| Formula | Symmetry | Case | Theory | Remark | Result | observed |
|---|---|---|---|---|---|---|
| PdAsO4 | I41md | - | r2SCAN+D3(BJ)-ATM | - | volume 10.4 Å³ per atom | - |
| NbSe8Zn7 | P-4m2, No. 115 | distant pair | BEEF-vdW | doubtful: it includes the strain energy of another functional's geometry | interaction energy of the pair (negative for attraction) -0.232 eV | - |
| AgBr (silver bromide) | - | thin film exposing the (110) face, about 14 Å thick, with sodium in place of the outermost silver | PBEsol | - | ionization potential 4.45 eV | - |
| Ba2BrF2I | P4mm, No. 99 | neutral fluorine-site vacancy (V_F), calculated in a cell of 24 atoms | r2SCAN+D3(BJ)-ATM | - | net spin moment of the cell 1 μB; largest spin moment on one atom 0.042 μB | - |
| Ba3Mg2Zn | P4/mmm, No. 123 | (1 1 0)-oriented surface, 11.6 Å thick film | LDA | - | theoretical band gap 0.00 eV | - |
| PtSeSn | Pca2_1, No. 29 | (1 0 0)-oriented surface, 6.3 Å thick film | r2SCAN | doubtful: it includes the strain energy of another functional's geometry | surface energy 0.90 J/m² | - |
| geikielite (magnesium titanate) | - | substitutional tellurium on the magnesium site (Te_Mg), substitution level 1/8 | AM05 | doubtful: it includes the strain energy of another functional's geometry | substitution energy 7.78 eV | - |
| RuFeIrSi | F-43m | (110) surface, 8.3 Å film | PBEsol | - | density of states within about 0.2 eV of the Fermi level 0.867 states/eV per atom; spin polarisation near the Fermi level 2.50 %; largest spin moment on one atom 3.079 μB | - |
| AlIr2W | P4/mmm, No. 123 | (1 1 0)-oriented surface, 8.0 Å thick film | PET-MAD-S 1.6 (machine-learned potential) | - | surface energy 3.03 J/m² | - |
| LaSF (lanthanum fluorosulfide) | P-6m2, No. 187 | - | r2SCAN | - | lattice constant a 4.138 Å; lattice constant c 4.030 Å | - |
| β-magnesium molybdate | C2/m, No. 12 | - | PBEsol | - | onset of strong absorption (10 per μm) 4.040 eV; reflectance at 589 nm 14.05 %; refractive index at 589 nm 2.199; extinction coefficient at 589 nm 0.000; refractive index at 193 nm 2.196 | refractive index = 1.84 (powder, at 589 nm, greatest principal value, grain immersion in white light) |
| RhPt3Al4 | R3 | Pd substituting for Pt, 1 in 12 | r2SCAN+SOC | doubtful: it includes the strain energy of another functional's geometry | substitution energy 0.22 eV | - |
| CaMgAgInSe4 | I-4 | - | PET-MAD-S 1.6 (machine-learned potential) | - | shear modulus (Hill average) 9.60 GPa; Young's modulus (Hill average) 26.80 GPa; highest zone-centre vibration of the computed cell 279.5 cm⁻¹; energy of mixing from Mg2AgInSe4 and Ca2AgInSe4 in the I-42m structure -4.915 meV/atom; Poisson's ratio (Hill average) 0.395; longitudinal speed of sound in a polycrystal 3.593 km/s | - |
| AgGa2PtSr | Cmme, No. 67 | substitutional cadmium on the silver site (Cd_Ag), substitution level 1/6 | r2SCAN | - | lattice constant a 6.287 Å; lattice constant b 6.301 Å; lattice constant c 10.55 Å; mean distance from the doped site to its 4 nearest neighbours 2.741 Å; change in volume per atom 0.633 % | - |
| YRu3AlSn | P-6m2 | Ga substituting for Al, 1 in 6 | PET-OMAD-S (machine-learned potential) | - | substitution energy 0.15 eV | - |
| Cd2CuP2O8 | P-1 | (001) surface, 13.0 Å film | r2SCAN | - | ionization potential 6.68 eV | - |
| Cu8Se | I4/mmm, No. 139 | (1 0 0)-oriented surface, 15.6 Å thick film | HSE06 | doubtful: the cells may differ in a second way, such as a distortion that only some of them made, so their differences needn't come from the stated change | work function 5.04 eV | - |
| CoGa4Sc5 | P4/mmm, No. 123 | (1 1 0)-oriented surface, 6.8 Å thick film | HSE06 | - | density of states within about 0.2 eV of the Fermi level 0.429 states/eV per atom; spin polarisation near the Fermi level 14.33 %; largest spin moment on one atom 1.801 μB | - |
| Mo2SSe2Te | C2/m, No. 12 | 2D sheet, 2-layer-thick film | HSE06+D3 | - | electron affinity 4.41 eV | - |
| MoSe8Ti5 | P1, No. 1 | distant pair | GFN1-xTB (tight binding) | doubtful: it includes the strain energy of another functional's geometry | interaction energy of the pair (negative for attraction) 0.077 eV | - |
| C3NH5Br | - | 2D sheet | TASK | - | theoretical widest gap near the Fermi level 4.750 eV; theoretical gap between filled and empty levels 4.750 eV | - |
| Np3O4Se4Th | I4mm, No. 107 | - | PBEsol | doubtful | density of states within about 0.4 eV of the Fermi level 1.359 states/eV per atom; spin polarisation near the Fermi level 98.44 % | - |
| AgAu2InSb2 | P-4m2, No. 115 | neutral gold-site vacancy (V_Au), calculated in a cell of 24 atoms | r2SCAN | - | mean outward shift of the defect site's first shell of neighbours -0.236 Å; largest shift of a host atom 0.537 Å | - |
| Al6C5NTi12 | P-31m, No. 162 | - | PET-OMat-S (machine-learned potential) | - | volume 13.9 Å³ per atom | - |